BiInBr$_6$, 2D slab, +4.8% equibiaxial in-plane strain by PBEsol (remark: without LO-TO splitting) → highest-frequency Γ mode without LO–TO splitting 190 cm^-1
6H-SiC (space group P63mc), started as P63mc (form 2) by PBE (remark: without LO-TO splitting) → highest-frequency Γ mode without LO–TO splitting 919 cm^-1 [observed: SiC (3-layer polytype, F-43m): highest zone-centre phonon = 795 cm⁻¹ (Raman)]
Sc$_5$AlN$_6$ (space group P4/mmm) by PBEsol (remark: without LO-TO splitting) → highest-frequency Γ mode without LO–TO splitting 749 cm^-1
SiGe (space group P-6m2), -1.5% biaxial strain in the (10-10) plane, other dimensions held by r²SCAN (remark: without LO-TO splitting) → highest-frequency Γ mode without LO–TO splitting 491 cm^-1 [observed: Si0.5Ge0.5 (diamond-type random alloy, Fd-3m): highest zone-centre phonon = 490 cm⁻¹ (film, 300 K, Raman scattering)]
Y$_2$BiO$_2$ (space group I4/mmm), +1.5% equibiaxial strain in (001), other strain components zero by PBEsol (remark: without LO-TO splitting) → highest-frequency Γ mode without LO–TO splitting 513 cm^-1
W$_2$IrPt (space group Pmm2) by PET-OMat-S (machine-learned potential) (remark: without LO-TO splitting) → highest-frequency Γ mode without LO–TO splitting 185 cm^-1
2H-CuInO$_2$, (0001) plane strained biaxially by -1.2% by r²SCAN+rVV10 (remark: without LO-TO splitting) → highest-frequency Γ mode without LO–TO splitting 737 cm^-1 [observed: unstrained CuInO2 (3-layer polytype, R-3m): highest zone-centre phonon = 678 cm⁻¹ (powder, Raman)]
L12 TiPt$_3$ (space group Pm$\bar{3}$m) by SevenNet-0 (machine-learned potential) (remark: without LO-TO splitting) → highest-frequency Γ mode without LO–TO splitting 130 cm^-1
Sc$_4$GaN$_5$ (space group I4/mmm) by PET-OMAD-S (machine-learned potential) (remark: without LO-TO splitting) → highest-frequency Γ mode without LO–TO splitting 702 cm^-1
Ge$_7$Si (space group P3m1) by Tersoff (force field) (remark: without LO-TO splitting) → highest-frequency Γ mode without LO–TO splitting 424 cm^-1
WMo$_3$S$_7$Te (space group P3m1) by MACE-MPA-0+D3(BJ) (machine-learned potential) (remark: without LO-TO splitting) → highest-frequency Γ mode without LO–TO splitting 483 cm^-1
Pb$_2$ZrTiO$_6$ (space group Pmm2), (001) plane strained biaxially by +1% by MACE-MPA-0 (machine-learned potential) (remark: without LO-TO splitting) → highest-frequency Γ mode without LO–TO splitting 724 cm^-1